Simulation summary

formula, symmetry, method, result, observed
monoclinic As2 Hf1 O7, C2/c, r²SCAN, nearest neighbours (As–O) 1.66 Å; nearest neighbours (Hf–O) 2.05 Å, -
monoclinic Ag1 La8 Sn2, C2/m, r²SCAN, mean Bader charge (La) 0.71 e; mean Bader charge (Ag) -1.88 e; mean Bader charge (Sn) -1.91 e, -
rhombohedral Nb1 O3 Sr1, R-3c, r²SCAN, nearest neighbours (Nb–O) 2.02 Å; nearest neighbours (Sr–O) 2.66 Å, -
monoclinic Cd2 Cs1 Ge2 Rb3, Pm, r²SCAN, electron mass (along b) 0.38 m_e; electron mass (at 7° from [10−1]) 0.46 m_e; electron mass (at 8° from [101]) 0.86 m_e, -
LiAg2Cl6, P21/c, r2SCAN+rVV10, volume 22.3 Å³ per atom, -
monoclinic I4 Na1 Ti1, P2/m, r2SCAN+U+rVV10, magnetisation 0.054 T, -
CaNiAs2O7, P21/c, r2SCAN+U, "electrons per atom (filled shells, O 2p) 5.1; band centre from the valence band top (filled shells, O 2p) -2.63 eV", -
orthorhombic As3 In5 Se3, Pmm2, r2SCAN+rVV10 shifted to the HSE06 gap, refractive index at 589 nm (along a) 3.17; refractive index at 589 nm (along b) 3.28; refractive index at 589 nm (along c) 3.30, -
monoclinic Ge2 Mg1 O8 Sr3, C2/c, r²SCAN, elastic constant (C46) 8.6 GPa, -
monoclinic Ca2CmTaO6, Pc, r²SCAN, site moments (Cm) 6.35 μB, -
tetragonal La2 O5 Sr1 Zn1, I4/mcm, r2SCAN with spin–orbit coupling, r2SCAN gap with the coupling 3.67 eV, -
Fe3Ge, Pmmn, r²SCAN, volume 12.3 Å³ per atom, Fe3Ge (P63/mmc): volume 12.21 Å³/atom (diffraction)